formula, space group, system, functional, volume [Å³/atom], observed
tetragonal MgSc2Ga2, #127, -, r²SCAN, 19.9, "volume 20.07 Å³/atom (293 K, diffraction)"
L21-TiNi2Al, -, -, PET-OMat-S (machine-learned potential), 12.7, -
Hf3SSe5, P3m1, at 4 GPa, PET-OMAD-S+D3(BJ) (machine-learned potential), 20.6, -
orthorhombic ordered Hf0.5Ti0.5Ge, #51, -, MACE-MPA-0 (machine-learned potential), 17.6, -
orthorhombic NdV6Ge5Si, #63, -, PBE, 15.7, -
monoclinic Sn3GeSi2N8, #6, -1.5% biaxial strain in the (010) plane, PET-OMat-S+D3(BJ) (machine-learned potential), 13.4, -
trigonal Ge2Ga2S5, #164, -, rev-vdW-DF2, 19.3, -
Sn, Pm-3m, -, PET-OMAD-S (machine-learned potential), 27.8, Sn (I41/amd): volume 27.05 Å³/atom (diffraction)
tetragonal WCrO6, #123, -1% biaxial strain in the (001) plane, MACE-MPA-0 (machine-learned potential), 13.4, -
trigonal Se, #154, -, PBE+D3(BJ), 24.2, volume 27.26 Å³/atom (diffraction)
monoclinic TaTiSiGe, #6, -, PET-OMat-S (machine-learned potential), 15.8, -
orthorhombic ordered Ge0.125Si0.875, #35, at 3 GPa, GFN1-xTB (tight binding), 22.6, -
ZnSnS2, P4/nmm, at 2 GPa, rVV10, 23.1, -
ilmenite (TiFeO3), -, -, PET-OMat-S (machine-learned potential), 10.9, volume 10.53 Å³/atom (diffraction)
CdCoV2O7, Ima2, -, PBE+U, 11.5, -
orthorhombic ordered Cd0.5Zn0.5Se, #31, -, PBE, 26.6, -